Calculated properties

r2SCAN predicts that cubic TiTaMo₄ [F-43m, cubic] has a mean atomic volume of 16.9 Å³/atom.
r2SCAN gives Sc2Pd4ZnIn [R-3m] (+0.75% biaxial strain in the (11-20) plane) a mean atomic volume of 16.8 Å³/atom.
PET-OMat-S (machine-learned potential) gives monoclinic Ti₁₂FeCo₃ [C2/m, monoclinic] (-3% biaxial strain in the (001) plane) a mean atomic volume of 14.5 Å³/atom.
vdW-DF3-opt2 gives tetragonal IrRh₂Pt₁₂ [I4/m, tetragonal] (at 20 GPa) a mean atomic volume of 14.1 Å³/atom.
PET-MAD-S 1.6+D3(BJ) (machine-learned potential) predicts that HfPtS4 [P1] (at 6 GPa) has a mean atomic volume of 18.4 Å³/atom.
HSE06+D3 predicts that SiBiTe3 [R-3] has a mean atomic volume of 33.8 Å³/atom.
PET-OMAD-S (machine-learned potential) gives Be3Hg3SeTe5 [P3m1] (+2% uniaxial strain along [0001]) a mean atomic volume of 27.2 Å³/atom.
PBEsol predicts that triclinic PdAlCl₆ [P-1, triclinic] has a mean atomic volume of 20.4 Å³/atom.
r2SCAN gives tetragonal Ti₄RuAu [P4/mmm, tetragonal] a mean atomic volume of 16.1 Å³/atom.
PET-OMat-S (machine-learned potential) predicts that Rb2NbBr4I2 [I4/mmm] has a mean atomic volume of 39.1 Å³/atom.
rev-vdW-DF2 gives hexagonal ZnGa₂SiO₆ [P-6m2, hexagonal] a mean atomic volume of 10.7 Å³/atom.
rev-vdW-DF2 gives trigonal Hf₂NbSe₂Te₄ [P3m1, trigonal] (+3% biaxial strain in the (0001) plane) a mean atomic volume of 28.0 Å³/atom.
r2SCAN+rVV10 predicts that Sn3Te4 [R-3m] has a mean atomic volume of 32.1 Å³/atom.
r2SCAN gives scheelite-type LuVO4 [I41/a] a mean atomic volume of 11.4 Å³/atom. In experiments on LuVO4 (I41/amd), the volume is 12.80 Å³/atom (298 K, diffraction).
r2SCAN+D3(BJ) gives CaPS3 [R-3] (+4.5% uniaxial strain along [1-100]) a mean atomic volume of 23.9 Å³/atom.
BEEF-vdW gives UCdO4 [Cmmm] (+2.4% uniaxial strain along [001]) a mean atomic volume of 15.1 Å³/atom. Measurements on unstrained UCdO4 (Cmmm) find a volume of 14.09 Å³/atom (diffraction).
r2SCAN predicts that Zn2Hg3SeTe4 [Immm] has a mean atomic volume of 25.5 Å³/atom.
r2SCAN gives alpha-MoB₂ (-1.5% biaxial strain in the (11-20) plane) a mean atomic volume of 8.6 Å³/atom. In the lab, unstrained MoB2 (P6/mmm) shows a volume of 8.14 Å³/atom (diffraction).
r2SCAN gives Ti3Cr5 [Im-3m] (remark: doubtful) a mean atomic volume of 14.4 Å³/atom.
SCAN+rVV10 predicts that rhombohedral ScCsSe₂ [R-3m, rhombohedral] has a mean atomic volume of 28.9 Å³/atom.
PBEsol gives orthorhombic URuB₄ [Cmmm, orthorhombic] (+1% uniaxial strain along [001]) a mean atomic volume of 9.9 Å³/atom.
PBEsol gives trigonal SrCd₅Bi₄ [P-3m1, trigonal] a mean atomic volume of 30.0 Å³/atom.
PET-OMat-S (machine-learned potential) gives orthorhombic Ba₂Ca₂LiZn [Amm2, orthorhombic] a mean atomic volume of 40.9 Å³/atom.
rev-vdW-DF2 predicts that trigonal WV₂S₄Se₂ [P3m1, trigonal] has a mean atomic volume of 18.8 Å³/atom.
HSE06 gives SiGe4 [R-3m] (at 4.5 GPa) a mean atomic volume of 21.1 Å³/atom.
PBEsol predicts that tetragonal Sc₅Co₄Pb [P4/mmm, tetragonal] has a mean atomic volume of 16.5 Å³/atom.
vdW-DF-cx predicts that Sc4IrCu3 [P4/mmm] has a mean atomic volume of 16.4 Å³/atom.
HSE06 gives CsZn2I5 [C2] a mean atomic volume of 45.2 Å³/atom.
PBEsol predicts that ThCr2Si2-type BaPd₂As₂ (at 1.5 GPa) has a mean atomic volume of 20.2 Å³/atom.
PET-OMAD-S (machine-learned potential) predicts that LiSc2BiO6 [R3] has a mean atomic volume of 11.9 Å³/atom.
rVV10 gives trigonal YbCl₂ [P-3m1, trigonal] a mean atomic volume of 27.2 Å³/atom. Experiment gives YbCl2 (Pbca) a volume of 25.61 Å³/atom (diffraction).
PBEsol gives orthorhombic Ca₂BiInS₅ [Cmc2₁, orthorhombic] (at 4 GPa) a mean atomic volume of 21.2 Å³/atom.